Simulation summary

PtRuW2 [P4/mmm] was studied in r2SCAN (remark: without LO-TO splitting), where its top optical phonon equals 215 cm⁻¹.
Within HSE06, FeIr2Ta [I-4m2] (on the lattice of CrFeIr2) is found to have a computed band gap of 0.00 eV.
Within PBEsol, B2 MnPd [Pm-3m] (+2% biaxial strain in the (110) plane) (remark: not the ground state) is found to have a volume of 14.8 Å³ per atom. When unstrained MnPd (Pm-3m) is measured, the volume is 15.63 Å³/atom (diffraction).
molybdenum(IV) sulfide (MoS2) [R-3m] was studied in rVV10, where its volume equals 18.4 Å³ per atom. In experiments on MoS2 (R3m), the volume is 17.68 Å³/atom (diffraction).
As2Au5Cu [I4/mmm] was studied in PBEsol, where its energy of formation equals 0.52 eV per atom.
CuNb2OS5 [P1] (+3% uniaxial strain along [010]) was studied in PBEsol, where its lowest optical phonon at the zone centre (negative if imaginary) equals 75.51 cm⁻¹.
Within GW (G0W0 from r²SCAN), Br4F4Pb3Sn [Cm] (-0.8% uniaxial strain along [010]) is found to have a computed smallest direct gap of 3.735 eV.
Within LDA, BaSrSi [F-43m] (remark: doubtful: the gap is so narrow that the bands may be crossed or inverted) is found to have a computed smallest direct gap of 0.026 eV.
Nb6IrAl [Pm-3] (on the lattice of W6IrAl) was studied in r2SCAN, where its computed band gap equals 0.00 eV.
Within PBEsol, BeMg3STe3 [R3m] is found to have an elastic constant C13 of 28.70 GPa, an elastic constant C33 of 75.33 GPa, an elastic constant C44 of 15.34 GPa, a Poisson's ratio (Hill average) of 0.335, a longitudinal speed of sound in a polycrystal of 4.261 km/s and a transverse speed of sound in a polycrystal of 2.124 km/s.
FeAu3 [Pmmn] was studied in r2SCAN, where its volume equals 16.5 Å³ per atom.
Within HSE06, As2Bi2CdHg [Pm] is found to have a volume of 27.5 Å³ per atom.